With MACE-MPA-0 (machine-learned potential), we obtain for triclinic AlAsIn5Sb5 (P1) a volume of 33.9 A^3/atom.
Calculations on monoclinic O5SnW (Pm) with r2SCAN yield a volume of 12.8 A^3/atom.
Calculations on Hg4Mg5ZnS4Te6 (Pm) with SevenNet-l3i5+D3(BJ) (machine-learned potential) yield a volume of 29.2 A^3/atom.
With PBE+D3(BJ), we obtain for In2GaAlO6 (R3) a volume of 10.8 A^3/atom.
Calculations on tetragonal Bi2CdSi (I-42d) with PBEsol yield a volume of 33.0 A^3/atom.
With PBE+D3(BJ), we obtain for HfTaSe4 (P2/m) a volume of 22.4 A^3/atom.
With PBEsol, we obtain for chalcopyrite CuInTe2 a volume of 29.6 A^3/atom. Measurements on CuInTe2 (I-42d) find a volume of 29.33 Å³/atom (diffraction).
Calculations on orthorhombic ordered Ta0.5Nb0.5As0.5P0.5 (Imm2) with PET-OMAD-S (machine-learned potential) yield a volume of 16.3 A^3/atom.